Calculated properties

| Formula | Symmetry | System | Functional | Remark | Theoretical band gap Eg [eV] | measured |
|---|---|---|---|---|---|---|
| Nb2TiMoS8 | Cm | - | HSE06 | - | 0.00 | - |
| WSTe | P-6m2 | - | PBE+rVV10L | doubtful: the gap is so narrow that the bands may be crossed or inverted | 0.05 | - |
| ScB3N4 | P-6m2 | constrained to the AlB3N4 lattice | PBE+D3(BJ) | - | 0.00 | - |
| In2Al2P3Bi | Pm | - | PBEsol | - | 0.00 | - |
| Lu4Sb2O | I4/mmm | - | PBE | - | 0.00 | - |
| SnZr2CGe2 | P3m1 | - | PBEsol | - | 0.00 | - |
| TaNbP2 | P-6m2 | - | LDA | - | 0.00 | - |
| MgPbSn2O6 | R3 | - | PBEsol | - | 1.74 | - |
| LiCdPO4 | I-4 | (110)-plane biaxial strain: +0.8% | HSE06@PBE | - | 4.79 | - |
| YLuO3 | P63/mmc | - | PBEsol | - | 3.02 | - |
| MgCdSn2O6 | R3 | +1.5% uniaxial strain parallel to [0001] | HSE06@PBE | - | 3.37 | - |
| Li2PbNAs | P4/mmm | (001)-plane biaxial strain: -1% | LDA | - | 0.00 | - |
| CaMgPBr | R3m | - | PBE0@PBE | - | 3.45 | - |
| rock-salt LaP | Fm-3m | (001)-plane biaxial strain: +2.4% | PW91+SOC | - | 0.00 | - |
| TlI | - | freestanding sheet, +6% in-plane biaxial strain | PBE0@PBE | - | 4.42 | - |
| In2Si2O7 | C2/m | - | HSE06 | - | 4.77 | - |
| Cd6SSe5 | P3m1 | shear strain of +1.12% between the [0001] and [11-20] directions | HSE06@PBE | - | 1.33 | - |
| Mo2S3Se | Imm2 | (001)-plane biaxial strain: -1.5% | GFN1-xTB (tight binding) | doubtful: it relaxed to a cell whose proportions differ from the given one's by over 8% | 0.78 | Mo2S3Se (alloy, P63/mmc): optical gap = 1.79 eV (1 layer, photoluminescence) |
| NiFe | C2/m | (100)-plane biaxial strain: +1.5%, cell clamped out of plane | PBEsol | - | 0.00 | - |
| Ag3Cu3SnGe | Pmm2 | - | PBEsol | - | 0.00 | - |
| WMo3N2 | Imm2 | - | r²SCAN+rVV10 | - | 0.00 | - |
| InP | - | - | HSE06+D3(BJ) | - | 1.49 | band gap = 1.3 eV (p-type) |
| PbF2 | Fm-3m | - | HSE06@PBE | - | 5.64 | band gap = 5.0 eV (CaF2 type, approximate) |
| SrCaF4 | P4/mmm | - | HSE06@PBE | - | 8.88 | - |